Simulation summary

SnSO₄ (space group Pnma, no. 62)
functional: GW (G₀W₀@r2SCAN)
calculated energy gap: 6.86 eV

Sr₂SiS₄ (space group P2₁/m, no. 11)
functional: evGW0
calculated energy gap: 5.03 eV
experiment: optical gap 4.35 eV (roughly, the onset of absorption, at an unstated temperature, by diffuse reflectance, on a powder)

In4GaAs5 (space group I-4)
functional: HSE06 hybrid DFT
calculated energy gap: 0.57 eV
experiment: Ga0.2In0.8As (alloy, F-43m): band gap 0.51 eV (film, 300 K, direct, epitaxial single crystal on (100) GaAs, n = 1e17 to 1e18 cm-3, electroreflectance)

ZnSe (space group Pnnm, no. 58)
functional: r2SCAN+rVV10
calculated energy gap: 1.94 eV
experiment: ZnSe (F-43m): band gap 2.8 eV (bulk)

SiC (space group R3m, no. 160)
functional: HSE06+D3
calculated energy gap: 2.88 eV
experiment: SiC (2H, P63mc): band gap 3.33 eV (indirect, exciton gap)

KLa₃Eu₂ (space group P3̄m1, no. 164)
functional: r2SCAN+rVV10
calculated energy gap: 0.00 eV

BaGe(BO₃)₂ (space group R3̄, no. 148)
functional: HSE06 hybrid DFT
calculated energy gap: 6.16 eV

KW₂O₄F₅ (space group P2/c, no. 13)
functional: HSE06+D3
calculated energy gap: 4.42 eV